PBEsol gives Ca2ScAgS4 (P2/m) (+2.4% uniaxial strain along [100]) (remark: doubtful: the gap is so narrow that the bands may be inverted) a me* of 0.54 m_e.
r2SCAN predicts that CuC2N3 (Pnma) (+1% biaxial strain in the (001) plane) (remark: doubtful) has a harmonic mean of the directional hole effective masses of 2.313 m_e.
HSE06 predicts that Ag2In3Bi (Fmm2) has a K0 of 53 GPa.
PBEsol gives In2PAs (P-4m2) a polycrystalline shear wave velocity of 2.364 km/s and a θD^el of 262.5 K.
r2SCAN gives ordered GaP0.375Sb0.625 (P3m1) an E_form of -0.2 eV per atom.
In experiments on Mg2GeO4 (spinel, Fd-3m), the optical gap is 5.1 eV (film, spectroscopic ellipsometry). HSE06 predicts that Mg2GeO4 (I4/mmm) has a calculated smallest valence-to-conduction band gap at the same k-point of 4.995 eV and an optical transition energy (median) of 12.86 eV.
WC gives SrMnP2 (I4/mmm) (at 1.5 GPa) an electronic density of states near the Fermi level (within about 0.2 eV) of 0.874 states/eV per atom and a largest local magnetic moment (spin contribution) of 2.044 Bohr magnetons.
SevenNet-l3i5 (machine-learned potential) predicts that Co2C (Pnnm) (-1.6% uniaxial strain along [001]) has a strain energy of 1.289 meV per atom and a uniaxial normal stress (compression negative) of -2.729 GPa.
HSE12 gives Ir2AuCu21 (P2/m) a calculated E_gap of 0.0 eV.
PBEsol+D3(BJ) predicts that CuSnSb2 (I-42d) (remark: doubtful: it includes the strain energy of another functional's geometry) has an E_form of 0.2 eV per atom.
vdW-DF-cx gives TiPt2S2Se4 (P-3m1) an E_form of -0.7 eV per atom.
WC predicts that Co2InGe (Fm-3m) has an electronic density of states near the Fermi level (within about 0.2 eV) of 0.438 states/eV per atom, an avg. Fermi velocity vF of 4.644 10⁵ m/s, a spin polarization around the Fermi energy of 21.28 % and a largest local magnetic moment (spin contribution) of 0.689 Bohr magnetons.
PET-OMat-S (machine-learned potential) predicts that ordered PtGe0.4Si0.6 (P2/m) (at 4.5 GPa) has a mean atomic volume of 16 Å^3/atom.
In the lab, unstrained NbCo2 (Fd-3m) shows a volume of 12.95 Å³/atom (diffraction). r2SCAN gives cubic Laves phase NbCo2 (+1.5% uniaxial strain along [001]) a mean atomic volume of 12 Å^3/atom.
r2SCAN gives Sc4ZrFe5 (P4/mmm) (at 6 GPa) a unit cell dimension a of 3.184 Å, a cell length c of 15.07 Å, a mass density of 5.980 g/cc and a mean nearest-neighbour (NN) spacing of 2.682 Å.
MACE-MPA-0 (machine-learned potential) gives Ti3Ga7 (C2/m) a K0 of 108 GPa.